Simulation summary

Fe2Pd3Ni3 (space group Pmmm), under biaxial strain of -1% in the (001) plane / PBEsol / V/N 12.3 Å³/atom
211 MAX phase Ti2AlC, +2% [0001] uniaxial strain / SevenNet-l3i5 (machine-learned potential) / V/N 14.2 Å³/atom
PtS2F2 (space group C2/m), at 3 GPa / r2SCAN+rVV10 / V/N 17.0 Å³/atom
ZrTi3Co2Ge2 (space group Pm) / r2SCAN+rVV10 / V/N 15.4 Å³/atom
W2MoSe4Te2 (space group P3m1), under biaxial strain of -0.75% in the (0001) plane / SevenNet-0+D3(BJ) (machine-learned potential) / V/N 21.7 Å³/atom
V3Ti2Se7Te3 (space group P3m1) / rev-vdW-DF2 / V/N 22.1 Å³/atom
WNb2Ge2Si4 (space group C2/m), +2% [001] uniaxial strain / r2SCAN / V/N 14.9 Å³/atom
Sn4Cd2STe5 (space group P3m1) / r2SCAN / V/N 29.5 Å³/atom
ScInS2 (space group P-3m1) / SG4 / V/N 21.7 Å³/atom
B2 TiCo / PBEsol / V/N 12.7 Å³/atom
BiSbSe3 (space group C2/m) / rev-vdW-DF2 / V/N 27.7 Å³/atom
Hg4Mg2SeTe5 (space group Cm) / r2SCAN / V/N 33.7 Å³/atom
Al2GeSe (space group I-42d), under biaxial strain of -0.8% in the (001) plane / PBEsol / V/N 23.6 Å³/atom
ScTi4Tl5 (space group P4/mmm) / PET-OMat-S (machine-learned potential) / V/N 20.8 Å³/atom
TlSe-type In0.5Ga0.5Se (space group I4/mcm) / r2SCAN+D3(BJ) / V/N 25.3 Å³/atom
CdZn4Se3Te2 (space group Cm), under biaxial strain of +1.6% in the (001) plane / SevenNet-0 (machine-learned potential) / V/N 27.4 Å³/atom
Lu5N3O3 (space group Pmm2) / SevenNet-l3i5 (machine-learned potential) / V/N 18.7 Å³/atom
NbMoF6 (space group Fm-3m) / PBEsol / V/N 16.8 Å³/atom
LaGaN2 (space group P3121), -3.6% [0001] uniaxial strain / PBEsol / V/N 14.7 Å³/atom
Mg2NiSe4 (space group Imma) / PET-OMAD-S (machine-learned potential) / V/N 21.7 Å³/atom
Ti2Se3Te (space group P-6m2), -2.4% uniaxial strain along [0001] / r2SCAN+D3(BJ) / V/N 22.9 Å³/atom
Cu2CdSnS2Se2 (space group P1), P1 atomic arrangement with 50% mixed pairs / PET-MAD-S 1.6 (machine-learned potential) / V/N 22.8 Å³/atom
MnRhAgSn (space group F-43m) / MS1 / V/N 16.3 Å³/atom
Pb5STe2Se2 (space group Imm2) / PBEsol / V/N 29.9 Å³/atom
K6O2ClBr (space group Cmmm) / r2SCAN / V/N 27.4 Å³/atom
VW3N5 (space group Cm) / r2SCAN / V/N 10.4 Å³/atom
PdAu4Ag3 (space group I4/mmm), under biaxial strain of -1.2% in the (001) plane / r2SCAN+D3(BJ)+SOC / V/N 16.5 Å³/atom
V3PbC (space group Cmcm), at 4 GPa / PBEsol / V/N 13.6 Å³/atom
La6Co2Ni (space group P-31m) / PBEsol / V/N 29.2 Å³/atom
Ag3Cd (space group Pm-3m) / PET-OMAD-S (machine-learned potential) / V/N 17.3 Å³/atom
ZnGa2Se4 (space group Fd-3m) / PET-OMat-S (machine-learned potential) / V/N 22.7 Å³/atom
Mg4Nb2O9 (space group P-3c1) / MACE-MPA-0 (machine-learned potential) / V/N 11.3 Å³/atom [experiment: volume 10.79 Å³/atom (diffraction)]